Computed values

With DFT (LDA), we obtain for cubic Zn$_3$Hf (#225) a volume of 14 Å³/atom.
With r2SCAN+D4, we obtain for rock salt rubidium fluoride (#225) a volume of 22 Å³/atom. Experiment gives it a volume of 22.43 Å³/atom (diffraction).